InAl5Sb6 (C222), +2.4% [100] uniaxial strain | PET-OMat-S (machine-learned potential) | volume 31.4 Å³ per atom
Ca2NbSnO6 (P4/mmm) | PBEsol | density of states within about 0.2 eV of the Fermi level 0.318 states/eV per atom
Hg7ZnSe3Te5 (R3m), (0001) in-plane biaxial strain of +2.25% | PBEsol | strain normal to the (0001) plane -1.790 %
Lu2FeGe3 (P63/mmc) | PBE | largest spin moment on one atom 1.610 μB
CuNbO3 (R-3c), (0001) in-plane biaxial strain of +2% | PBE | energy relative to the unstrained cell 7.926 meV/atom
Y3Sc2In3N8 (Cm) | r²SCAN+rVV10 | hole mass (harmonic mean over directions) 0.558 m_e
CuCrTe2 (P-3m1) | PET-OMat-S (machine-learned potential) | shear modulus (Hill average) 15.56 GPa | Young's modulus (Hill average) 43.25 GPa | elastic constant C11 102.7 GPa | elastic constant C12 52.94 GPa | elastic constant C13 52.61 GPa | elastic constant C33 75.11 GPa
tetragonal CdP2 | r2SCAN | calculated band gap 1.68 eV [experiment: band gap 2.02 eV (single crystal, 293 K)]